Calculations on the (100) surface of WPtCu (P4/nmm) (4.1 Å film) with HSE (remark: doubtful: it includes the strain energy of another functional's geometry) yield a surface energy of 2.46 J/m². Calculations on ZrSnSSe<sub>3</sub> (Pm) with r²SCAN (remark: doubtful: it includes the strain energy of another functional's geometry) yield a formation energy of -1.01 eV per atom. With r²SCAN, we obtain for a (0001) film of Ag3Ga2 (about 11 Å thick) a work function of 4.00 eV. With BEEF-vdW, we obtain for the (101) surface of Nb5Ga3 (I4/mcm) (4.5 Å film) a work function of 4.27 eV. With GGA-PBEsol, we obtain for Bi<sub>6</sub>MoO<sub>12</sub> (R-3) a formation energy of -1.44 eV per atom. With r²SCAN, we obtain for a Vac<sub>Li</sub><sup>0</sup> center (site 2 of 2) in LiFeO<sub>3</sub> (P1) (30-atom simulation cell) (remark: not the ground state) a net spin moment of the cell of 17 μB and a largest spin moment on one atom of 2.340 μB. Calculations on a Vac<sub>Ca</sub><sup>0</sup> center in Ca<sub>2</sub>ZnNSb (P4/mmm) (30-atom simulation cell) with r²SCAN yield a largest shift of a host atom of 0.711 Å. Calculations on Zr<sub>2</sub>B (R3m) with HSE yield a density of states within about 0.4 eV of the Fermi level of 0.532 states/eV per atom. Calculations on the (110) facet of Ru<sub>2</sub>CoNi<sub>2</sub>Al<sub>5</sub> (P4mm) (film 8.3 angstroms in thickness) with OFR2 (remark: doubtful: it includes the strain energy of another functional's geometry) yield a surface energy of 2.10 J/m². Experiment gives undoped SrSnO3 (perovskite, Pnma) an optical gap of 4.06 eV. With r²SCAN, we obtain for a S<sub>O</sub> center (3-fold site) in strontium tin oxide (Imma) (doped with 16.7% sulfur) a calculated widest gap near the Fermi level of 1.542 eV and a calculated gap between filled and empty levels of 1.542 eV. Calculations on a Br<sub>Se</sub> center (site 1 of 2) in Li<sub>2</sub>BaSiSSe<sub>3</sub> (Cm) (site fraction 1/12) with HSE yield a lattice constant a of 8.414 Å, a lattice constant b of 9.709 Å, a lattice constant c of 6.286 Å, a mean distance from the doped site to its nearest neighbour of 2.682 Å and a change in volume per atom of 1.724 %. With r²SCAN, we obtain for HfTiF6 (Fm-3m) a spin polarisation near the Fermi level of 100 % and a largest spin moment on one atom of 1.434 μB. Experiment gives undoped LiO (P63/mmc) an optical gap of 3.0 eV (powder, 295 K, UV/Vis diffuse reflectance). With PBEsol0, we obtain for a Vac<sub>Li</sub><sup>0</sup> center in dilithium peroxide (P4<sub>2</sub>/mnm) (32-atom simulation cell) a calculated widest gap near the Fermi level of 3.741 eV, a calculated gap between filled and empty levels of 2.069 eV, a net spin moment of the cell of 1 μB and a largest spin moment on one atom of 0.347 μB. Calculations on the (010) facet of Cu<sub>2</sub>HgGeSSe<sub>3</sub> (Cm) (film 16.1 angstroms in thickness) with DFT-LDA yield an ionization potential of 5.34 eV. With r²SCAN, we obtain for a Rb atom occupying a K lattice site in K$_{2}$HfH$_{6}$ (No. 189) (1 out of 12) a substitution energy of 0.20 eV. Calculations on Nb<sub>5</sub>Ir<sub>4</sub>Rh (P4/mmm) with vdW-DF3-opt1 yield a density of states within about 0.4 eV of the Fermi level of 0.808 states/eV per atom. With HISS, we obtain for the (001) facet of TaAlB (Cmcm) (film 4.6 angstroms in thickness) (remark: doubtful) a density of states within about 0.2 eV of the Fermi level of 0.262 states/eV per atom. Calculations on Ti<sub>16</sub>Cu<sub>2</sub>Ag<sub>9</sub> (Fmm2) (dopant pair: middle) with HSE yield a density of states within about 0.4 eV of the Fermi level of 0.478 states/eV per atom. With DFT-LDA, we obtain for a Na<sub>Sr</sub> center in Sr<sub>2</sub>AgAuO<sub>4</sub> (C2/m) (site fraction 1/6) (remark: doubtful: it includes the strain energy of another functional's geometry) a substitution energy of 4.03 eV. With r²SCAN, we obtain for Ba<sub>2</sub>SbSnP (P2<sub>1</sub>/m) a volume of 38.1 Å³ per atom. Calculations on the (001) facet of Ni<sub>4</sub>Au<sub>2</sub>Si<sub>7</sub> (C2/m) (film 7.5 angstroms in thickness) with r²SCAN yield a mean distance to the nearest neighbour of 2.305 Å, a distance between the film's outermost nuclei of 6.086 Å and a shortest distance between two atoms of 2.227 Å. Calculations on the (100) surface of Cu8P (I4/mmm) (7.6 Å film) with r²SCAN yield a mean distance to the nearest neighbour of 2.403 Å, a distance between the film's outermost nuclei of 6.176 Å and a shortest distance between two atoms of 2.282 Å. Calculations on the (001) facet of MgScZr (P4/nmm) (film 13.4 angstroms in thickness) with HSE (remark: doubtful: it includes the strain energy of another functional's geometry) yield a surface energy of 1.60 J/m². With HSE, we obtain for the (100) facet of CoPt<sub>2</sub> (I4/mmm) (film 5.4 angstroms in thickness) a calculated band gap of 0.00 eV.